DFT results

InGa5NSb5 in Pmm2 by HSE06 => calculated VBM–CBM gap 0.00 eV
MoS2, sheet, -1% uniaxial strain along a shortest lattice vector by HSE06 => calculated VBM–CBM gap 2.20 eV
magnesium chromite (MgCr2O4) in Cmc2_1, -1% uniaxial strain parallel to [001] by PBE => calculated VBM–CBM gap 1.50 eV [measured: MgCr2O4 (Fd-3m): band gap 2.98 eV (nanostructure)]
Al7P4As2Sb in P1, at the lattice parameters of Ga7P4As2Sb by PBE0 => calculated VBM–CBM gap 1.99 eV
InAlSb2 in R3m, +4.5% shear strain between [11-20] and [0001] by PBE (remark: doubtful: the gap is so narrow that the bands may be crossed or inverted) => calculated VBM–CBM gap 0.13 eV
intermetallic Sr2Hg4CdTl in R-3m by PBE => calculated VBM–CBM gap 0.00 eV
zirconium molybdenum nitride ZrMoN2 in P-6m2 by r²SCAN => calculated VBM–CBM gap 0.00 eV
lead aluminum hafnium oxide PbAl2HfO6 in P4/mmm by PBE => calculated VBM–CBM gap 2.27 eV
indium barium niobium oxide InBa2NbO6 in P4/mmm, 3 GPa by rSCAN => calculated VBM–CBM gap 0.33 eV
hafnium zirconium titanium oxide HfZrTi2O8 in P-4m2 by AM05 => calculated VBM–CBM gap 2.23 eV
AlSb in F-43m, +3% biaxial strain in the (111) plane, other dimensions held by r²SCAN+SOC => calculated VBM–CBM gap 0.97 eV [measured: unstrained AlSb (zincblende, F-43m): band gap 1.62 eV]
SiC7 in P-43m, +2% biaxial strain in the (001) plane, other dimensions held by GW (G0W0 from PBE) => calculated VBM–CBM gap 3.41 eV
Nb2O5 in Pmm2, +4.5% biaxial strain in the (001) plane, other dimensions held by HSE06@PBE => calculated VBM–CBM gap 2.99 eV [measured: unstrained Nb2O5 (phase not stated): band gap 3.49 eV (approximate)]
Sn2W2S7Se in Pm by r²SCAN+rVV10 => calculated VBM–CBM gap 0.00 eV
molybdenum germanide Mo5Ge3 in I4/mcm by PBE => calculated VBM–CBM gap 0.00 eV [measured: band gap 0 eV (metallic, no gap)]
intermetallic IrRh2 in P-3m1, -2.4% biaxial strain parallel to (0001), zero out-of-plane strain by PW91 => calculated VBM–CBM gap 0.00 eV
MgPb3S2Se2 in Cm by LDA => calculated VBM–CBM gap 0.55 eV
Sn2SSe in Pmn2_1 by PBE => calculated VBM–CBM gap 0.58 eV
cadmium zinc selenide CdZnSe2 in P3m1, under uniaxial strain of +1.5% in the [0001] direction, other dimensions fixed by PBEsol => calculated VBM–CBM gap 0.55 eV [measured: unstrained CdZnSe2 (alloy, F-43m): band gap 2.1 eV (experimental value quoted from Adachi's 2009 compilation)]
tantalum niobium oxide TaNbO5 in Pmn2_1, +1.5% (001) biaxial strain by HSE06@PBE => calculated VBM–CBM gap 4.10 eV
GeSi5N8 in Pm by HSE06 => calculated VBM–CBM gap 5.75 eV
intermetallic NiAuIn2 in P2/m, -0.75% (100) biaxial strain by PBEsol => calculated VBM–CBM gap 0.00 eV
cubic calcium zirconate in Pm-3m, 1.5 GPa by GW (G0W0 from PBE) => calculated VBM–CBM gap 5.03 eV
intermetallic RuIr4Co3 in P2, [001]–[010] shear strain: +4.5% by PBE => calculated VBM–CBM gap 0.00 eV